Calculated properties

Cs4PdPtH4 (space group Cmmm) by mBEEF => formation energy -0.34 eV/atom
orthorhombic Ag2CdSiSe4 (space group Pmn21, no. 31) by PET-OMat-S (machine-learned potential) => bulk modulus 45 GPa
cubic Cd4LaY (space group F-43m, no. 216) by GGA-PBEsol (remark: without LO-TO splitting) => highest phonon wavenumber at q = 0 (without LO–TO splitting) 181 cm-1
monoclinic Lu2PdPtP2 (space group Cm, no. 8) by HSE => computed electronic band gap 0.00 eV
tetragonal BaAgZnGa2 (space group I-4m2, no. 119) by r²SCAN => density ρ 6.588 g cm⁻³, mean nearest-neighbor separation 2.805 Å, a 4.670 Å, c-axis lattice parameter 10.40 Å, average of the 4 shortest interatomic distances from the Ag site 2.675 Å
metacinnabar (HgS) by DFT-LDA => average volume per atom 24.2 Å3/atom; vs measured: volume 25.05 Å³/atom (diffraction)
rhombohedral Cd2HgZnS4 (space group R3m, no. 160) by r²SCAN => average volume per atom 24.0 Å3/atom
Cu2TlAlSe3S (space group P1) by GGA-PBEsol => G_VRH 24.08 GPa, E_Hill 64.46 GPa, maximum zone-centre vibrational frequency of the computational cell 392.4 cm-1, ΔE_mix vs. I-4 Cu2TlAlSe4 and I-4 Cu2TlAlS4 1.558 meV atom⁻¹, ν_VRH 0.338, longitudinal wave velocity of the polycrystalline aggregate 4.104 km/s